| crystal | space group | case | experimental value | theory | result |
|---|---|---|---|---|---|
| In2NP | P3m1 | - | - | PET-MAD-S 1.6 (machine-learned potential) | c44 27.29 GPa |
| Fe2P | P-62m | no spin | Fe2P (P-62m): volume = 11.46 Å³/atom (diffraction) | GGA-PBEsol | average volume per atom 10 Å3/atom |